## trigonal TiAs2O6F2 (P-3m1)
r2SCAN+D3(BJ) results
cell volume per atom: 13.8 Å^3/atom

## trigonal CdHgMg4S6 (P3m1)
PET-OMat-S (machine-learned potential) results
cell volume per atom: 24.2 Å^3/atom

## orthorhombic SnPbGe2 (Pmc21), biaxially strained by +0.8% in the (001) plane
PET-OMAD-S (machine-learned potential) results
cell volume per atom: 30.4 Å^3/atom

## rocksalt zirconium nitride (Fm-3m), -1.2% [001] uniaxial strain
HSE06 hybrid DFT results
cell volume per atom: 11.8 Å^3/atom
expt.: unstrained ZrN (Fm-3m): volume 11.99 Å³/atom (diffraction)

## Zr3Cu2 (I4/mmm)
DFT-LDA results
cell volume per atom: 17.1 Å^3/atom

## tetragonal TaGa2Al (I4/mmm)
PET-OMat-S (machine-learned potential) results
cell volume per atom: 15.9 Å^3/atom

## trigonal Tl2Ga2S3Te (P3m1), P = 1 GPa
MACE-MPA-0+D3(BJ) (machine-learned potential) results
cell volume per atom: 26.3 Å^3/atom

## rhombohedral Sn3Ge3C4 (R3m)
HSE06 hybrid DFT results
cell volume per atom: 16.9 Å^3/atom

## orthorhombic Mn3FeCo2Ni2 (C222)
GGA-PBEsol results
remark: doubtful
cell volume per atom: 10.7 Å^3/atom

## rhombohedral Ga4C3 (R-3m)
r2SCAN0 results
cell volume per atom: 12.1 Å^3/atom

## rocksalt magnesium telluride
r2SCAN meta-GGA results
cell volume per atom: 26.3 Å^3/atom
expt.: MgTe (P63mc): volume 32.42 Å³/atom (diffraction)

## hexagonal FrYTe2 (P63/mmc)
r2SCAN+SOC results
cell volume per atom: 40.6 Å^3/atom

## rhombohedral AuCuBr6 (R-3)
SG4 results
cell volume per atom: 26.3 Å^3/atom

## monoclinic Ga3AlSb2PN (Pm)
WC results
cell volume per atom: 21.1 Å^3/atom

## BaMoO4 (Cmcm)
PET-OMat-S (machine-learned potential) results
cell volume per atom: 20.0 Å^3/atom
expt.: BaMoO4 (I41/a): volume 16.67 Å³/atom (298 K, diffraction)

## tetragonal SrSe2 (I4/mmm)
r2SCAN meta-GGA results
cell volume per atom: 30.0 Å^3/atom

## tetragonal CuYCl4 (I-4)
GGA-PBEsol results
remark: doubtful: it relaxed to a cell whose proportions differ from the given one's by over 8%
cell volume per atom: 27.7 Å^3/atom

## trigonal BeCd2Te3 (P3m1), biaxially strained by -1.2% in the (0001) plane
r2SCAN meta-GGA results
cell volume per atom: 30.4 Å^3/atom

## cubic gallium antimonate (F-43m)
MS-B86bl results
cell volume per atom: 25.4 Å^3/atom

## orthorhombic TiNbPd4 (Cmmm)
HSE06 hybrid DFT results
cell volume per atom: 15.5 Å^3/atom

## monoclinic Sc2MoAl2Ga (C2/m)
DFT-LDA results
cell volume per atom: 16.9 Å^3/atom

## monoclinic CuAlSeS (Cc)
Hartree-Fock results
cell volume per atom: 22.9 Å^3/atom

## PbTl2Se2O8 (R-3m)
WC results
cell volume per atom: 16.3 Å^3/atom

## monoclinic In3GaTeS3 (Pm), biaxially strained by +1.5% in the (001) plane
DFT-LDA results
cell volume per atom: 24.1 Å^3/atom